DFT results

[r2SCAN+rVV10] LiMoOBr2F3 (P-1), (01-2) surface (remark: perhaps lowered by a distortion): specific surface energy = 0.17 J/m^2
[r2SCAN+rVV10] monoclinic Tl5SrTiNbSe8 (P2_1): density ρ = 6.41 g/cc, energy above the lowest-energy combination of other phases = 33 meV per atom, crystal binding energy relative to isolated atoms = 3.88 eV atom⁻¹
[r2SCAN meta-GGA] NiAs-type IrSn (P63/mmc): V/N = 19.4 Å³/atom [measured: volume 19.05 Å³/atom (diffraction)]
[r2SCAN meta-GGA] cubic Sm2RhAg (Fm-3m), (111)-oriented surface: specific surface energy = 1.07 J/m^2
[HSE06 hybrid DFT] tetragonal Ti2GeO6 (P4_2/mnm): computed smallest direct gap = 2.98 eV
[r2SCAN+U] monoclinic tungsten(IV) oxide: V/N = 11.4 Å³/atom [measured: volume 11.09 Å³/atom (diffraction)]
[r2SCAN meta-GGA] triclinic CuNi3O7 (P-1), (001)-oriented surface: ionization potential = 6.60 eV
[r2SCAN meta-GGA] rhombohedral Li2Mg12ScAlO16 (R-3m), (21-34)-oriented surface: specific surface energy = 1.74 J/m^2
[r2SCAN meta-GGA] orthorhombic ThRe2SiC (Cmcm): V/N = 16.2 Å³/atom
[r2SCAN meta-GGA] Sb4AsTe4 (P-3m1): spin polarization of the current (negative for minority spin) = 0.00 %, lowest Drude plasma frequency in any crystal direction = 3.90 eV, intraband plasma frequency maximised over crystal directions = 5.15 eV, resistivity–mean free path product = 18.4 10⁻¹⁶ Ω m², product of bulk resistivity and mean free path along the most favourable axis = 16.1 10⁻¹⁶ Ω m², ρλ along the worst axis = 25.5 10⁻¹⁶ Ω m²
[GGA-PBEsol] tetragonal Fe5OsBe4Si6 (P4/mmm), (100)-oriented surface, spin polarization neglected: specific surface energy = 2.10 J/m^2
[r2SCAN meta-GGA] rhombohedral Pb3Sb4O9 (R3): formation energy = -1.27 eV atom⁻¹
[r2SCAN meta-GGA] V2MoGe2 (P4/mbm): density ρ = 7.90 g/cc, energy above the lowest-energy combination of other phases = 164 meV per atom, crystal binding energy relative to isolated atoms = 4.72 eV atom⁻¹, DOS at the Fermi level = 0.72 per eV per atom
[GGA-PBEsol] tetragonal TiPd5Hg2 (P4/mmm): bulk elastic modulus = 172 GPa
[r2SCAN+rVV10] xenotime yttrium orthophosphate (I4_1/amd), (100)-oriented surface: ionization potential = 7.56 eV
[r2SCAN meta-GGA] trigonal Cs8Ag3 (P-3m1): V/N = 89.5 Å³/atom
[DD-r2SCANH] LiMg6ScO8 (Fm-3m): computed Eg = 8.62 eV
[r2SCAN meta-GGA] orthorhombic LaWB4 (Pbam), (110)-oriented surface: specific surface energy = 2.11 J/m^2
[r2SCAN+U+rVV10] monoclinic TaVO5 (P2_1/c): lowest optical phonon frequency = 36 cm^-1, highest Γ-point phonon frequency including LO–TO splitting = 1068 cm^-1, negative-permittivity bandwidth in the 770–1250 cm⁻¹ range = 194 cm^-1
[r2SCAN meta-GGA] tetragonal yttrium tetraboride (P4/mbm): variation of reflectance R with polarisation at 350 nm = 6 points
[r2SCAN meta-GGA] hexagonal ScZrN2 (P6_3/mmc): magnetic moment = 0.00 μB per atom
[r2SCAN meta-GGA] tetragonal PdPtAl4 (P4/mmm): modulus of rigidity = 41 GPa, E = 112 GPa
[HSE06 hybrid DFT] cubic barium aluminum niobate (Fm-3m): V/N = 12.6 Å³/atom
[r2SCAN meta-GGA] Cd2Se7O16 (P1): magnetic moment = 0.00 μB per atom
[r2SCAN meta-GGA] monoclinic Mo3O6F2 (P2/m), (100)-oriented surface (remark: perhaps lowered by a distortion): specific surface energy = 0.63 J/m^2
[r2SCAN meta-GGA] wurtzite boron monophosphide (P6_3mc): modulus of rigidity = 174 GPa, E = 389 GPa [measured: BP (F-43m): shear modulus 136 GPa, Young's modulus 362 GPa (polycrystal, nanoindentation)]
[HSE06 hybrid DFT] monoclinic NiPtO3 (P2_1/c): computed smallest direct gap = 3.17 eV
[r2SCAN+rVV10] rhombohedral SnGe2I6 (R-3): bulk elastic modulus = 17 GPa
[Boltzmann equation in r2SCAN+rVV10] triclinic Ta2SiTe4 (P-1), temperature: 300: κl,avg (300 K, phonon BTE, r2SCAN) = 13.36 W m⁻¹ K⁻¹, lattice thermal conductivity along the least conductive direction at room temperature (dispersion-corrected r2SCAN) = 1.57 W m⁻¹ K⁻¹, lattice thermal conductivity anisotropy ratio κ_max/κ_min at room temperature (BTE, r2SCAN) = 12.67, mean fractional phonon linewidth ⟨Γ/ω⟩ at room temperature from vdW-corrected r²SCAN = 0.5 %, off-diagonal fraction κOD/κL at room temperature (BTE, r2SCAN) = 0.58 %
[HSE06 hybrid DFT] tetragonal Zr4O5N2 (I4cm): formation energy = -3.00 eV atom⁻¹
[r2SCAN+U] hexagonal titanium(II) oxide (P-6m2): density ρ = 5.48 g/cc, energy above the lowest-energy combination of other phases = 96 meV per atom, DOS at the Fermi level = 0.02 per eV per atom [measured: TiO (phase not stated): density 4.95 g/cm³ (298 K)]
[r2SCAN+U] Mn2GeO4 (Fd-3m): bulk elastic modulus = 173 GPa [measured: Mn2GeO4 (olivine, Pnma): bulk modulus 123 GPa (powder, 300 K, high-pressure synchrotron x-ray diffraction)]